DFT results

We ran HSE on orthorhombic lanthanum lutetium oxide [Pnma] and found that its computed band gap is 6.4 eV. Experimentally, it has an optical gap of 5.6 eV (at an unstated temperature, on a single crystal). When monoclinic Ag2HgSiSe3S [Cm] is calculated with HSE06+D3, the computed band gap is 1.2 eV. When rhombohedral gallium fluoride [R-3c] is calculated with r²SCAN, the computed band gap is 6.2 eV. Measurements on GaF3 (R-3c) find a band gap of 9.8 eV. When rhombohedral Ge2TeSe [R-3m] is calculated with HSE06+D3, the computed band gap is 0.3 eV. When monoclinic NiIr3O6 [P2/m] is calculated with r²SCAN, the computed band gap is 0.0 eV. When monoclinic SrPbO2 [P21/m] is calculated with DD-r2SCANH with spin-orbit coupling, the computed band gap is 3.8 eV. When cubic Sc3GaO6 [Ia-3] is calculated with DD-r2SCANH with spin-orbit coupling, the computed band gap is 5.4 eV. When monoclinic CuHgInTe3 [Cc] is calculated with HSE, the computed band gap is 0.6 eV. We ran r2SCAN+rVV10 on rhombohedral ZnHfF6 [R-3] and found that its computed band gap is 6.8 eV. We ran HSE on monoclinic LaBi5O9 [Cm] and found that its computed band gap is 2.1 eV. When trigonal indium(III) telluride [P-3m1] is calculated with HSE, the computed band gap is 0.0 eV. Experimentally, In2Te3 (α, F-43m) has a band gap of 1.03 eV (300 K, indirect, optical). We ran an optimally tuned hybrid with spin-orbit coupling on Ag4SiO4 [P42/n] and found that its computed band gap is 2.5 eV. We ran HSE on rhombohedral HgGaSbTe [R3m] (remark: without spin-orbit coupling) and found that its computed band gap is 0.2 eV. When triclinic MgAl28O42 [P1] (spin-restricted) is calculated with r²SCAN, the computed band gap is 1.4 eV. We ran evGW0 on Mg2HgZnS4 [I-42m] and found that its computed band gap is 3.5 eV. We ran HSE on KHC5O4S2 [P21/c] and found that its computed band gap is 1.7 eV. We ran DD-r2SCANH with spin-orbit coupling on orthorhombic YV3O9 [C2221] and found that its computed band gap is 5.0 eV. We ran HSE on fergusonite lanthanum niobate and found that its computed band gap is 5.3 eV. Measurements on LaNbO4 (C2/c) find a band gap of 4.35 eV (monoclinic fergusonite, powder, UV-vis diffuse reflectance). We ran HSE on rhombohedral PN5S3F2 [R3m] and found that its computed band gap is 3.6 eV. When triclinic La17BiSc6O36 [P1] is calculated with HSE, the computed band gap is 5.0 eV. When monoclinic Ba2Y2Zn8O13 [Cm] is calculated with DD-RSH-CAM with spin-orbit coupling, the computed band gap is 4.6 eV. We ran r2SCAN+rVV10 on cubic Li2PdSn [F-43m] and found that its computed band gap is 0.0 eV. When Sr7Cu16TiO24 [C2] is calculated with r2SCAN+U, the computed band gap is 0.3 eV. When tetragonal Nd2SiS [I41/amd] is calculated with HSE (remark: 4f levels left out), the computed band gap is 0.0 eV. We ran r²SCAN on PrSiS3 [P21/c] (remark: 4f levels left out) and found that its computed band gap is 2.5 eV. We ran HSE on orthorhombic Rh2ZnB [Cmcm] and found that its computed band gap is 0.0 eV. When monoclinic Sc8MoSi7O28 [Cm] is calculated with r2SCAN0, the computed band gap is 4.2 eV. We ran HSE on monoclinic Li3Ba2TaN4 [C2/c] and found that its computed band gap is 3.5 eV. When monoclinic Hf8TaTe7Se32 [C2/m] is calculated with HSE, the computed band gap is 0.4 eV. When triclinic MnGa11Se30 [P1] is calculated with HSE, the computed band gap is 0.8 eV. We ran HSE on La2AgP2O [C2/m] and found that its computed band gap is 0.6 eV. We ran HSE on monoclinic SnTe5 [P2/m] and found that its computed band gap is 0.0 eV.